- Al3BAs3Sb (Amm2), uniaxial [001] strain of -3%, laterally clamped: HSE06 computed minimum vertical band gap 1.398 eV, energy difference ΔE with respect to the unstrained lattice 8.236 meV/atom, tension-positive uniaxial stress -4.052 GPa
- Al2CuInO4 (P-6m2): PBEsol lattice parameter a 2.880 Å, length of lattice vector c 12.08 Å, crystallographic density Dx 5.671 g cm⁻³, mean nearest-neighbour distance 1.938 Å, shortest Al–X distance (X in the first shell) 1.919 Å, longest Al bond length in the first coordination shell 1.924 Å
- PbCdRb2 (Cmcm), with the lattice vectors of Cs2CdPb: r²SCAN computed minimum vertical band gap 0.346 eV
- Cu3Ni2Pt (Amm2): TM (remark: doubtful: it includes the strain energy of another functional's geometry) ΔHf 0.0 eV per atom
- V2MoS6 (P-1), on the lattice of V2MoSe6: rVV10 computed band gap Eg 0.0 eV
- Co2B (I4/mcm): r²SCAN lattice parameter a 4.923 Å, length of lattice vector c 4.258 Å, crystallographic density Dx 8.284 g cm⁻³, mean nearest-neighbour distance 2.117 Å; vs lab value: a = 5.02, c = 4.22 Å (tetragonal CuAl2-type), density = 8100 kg/m³
- MgK2Cl2I2 (I4/mmm): LDA frequency of the lowest Γ-point optical mode (negative values denote imaginary frequencies) 43.09 cm^-1, ⟨ε∞⟩ 3.368, photon energy at which the absorption coefficient reaches 10 μm⁻¹ 4.955 eV, reflectance (589 nm) 11.30 %, real refractive index (589 nm) 2.013, extinction coefficient at 589 nm 0.000
- ReKBr6 (R-3), -3% equibiaxial strain in (0001), other strain components zero: LDA net spin moment 0.2 μ_B/atom
- thallium nitrite (P3121), under biaxial strain of -1.2% in the (0001) plane: RS-DDH computed band gap Eg 3.7 eV
- Sr2Mg2SiGe (P21/m): PBEsol DOS within ~0.4 eV of EF 0.175 states/eV per atom
- Zn2CrAl3O8 (R-3m): r²SCAN lattice parameter a 5.731 Å, length of lattice vector c 14.26 Å, crystallographic density Dx 4.811 g cm⁻³, mean nearest-neighbour distance 1.923 Å
- Sr12Si3GeO4 (Pm), -1.5% uniaxial strain parallel to [001]: r²SCAN me* 0.17 m_0
- TiTa2VS8 (P2/m), on the lattice of HfTa2VS8: HSE03 maximum local spin moment 1.771 μB
- Tl5Br4I (C2/m), under biaxial strain of +1.5% in the (001) plane: evGW0@PBEsol computed band gap Eg 3.2 eV
- Rh2MoTi3 (P-3m1): MACE-MPA-0 (machine-learned potential) (remark: without LO-TO splitting) highest phonon wavenumber at q = 0 (without LO–TO splitting) 249 cm^-1
- Sn3InAu3 (R-3): LDA DOS within ~0.4 eV of EF 0.423 states/eV per atom
- GeBi2S2Te2 (Pmm2), P = 0.5 GPa: HSE06 computed minimum vertical band gap 0.255 eV
- Zn2CdBa (R3m): HSE06 computed band gap Eg 0.0 eV
- LaRu2GeSi (I4mm): SCAN DOS within ~0.2 eV of EF 0.414 states/eV per atom
- CsRbSn2O3 (R-3m), +3.6% shear strain between [1-100] and [0001]: PBEsol computed band gap Eg 0.9 eV
- CuLu2O4 (I4/mmm): r²SCAN V/N 12 Å3/atom
- alpha-WB (I41/amd): LDA computed band gap Eg 0.0 eV; vs lab value: band gap = 0 eV (a metal, no gap)
- PtPdY4N4 (Cmmm): PET-OMat-S (machine-learned potential) Voigt–Reuss–Hill shear modulus 81.02 GPa, aggregate Young's modulus Y (VRH) 205.0 GPa, Poisson's ratio (Voigt–Reuss–Hill average) 0.265, longitudinal acoustic velocity (polycrystalline average) 5.700 km/s, S-wave velocity of the polycrystalline material 3.222 km/s, elastic Debye temperature θD 430.9 K
- Al7P2As3Sb2 (R3m): r²SCAN hole effective mass (harmonic mean over directions) 0.312 m_0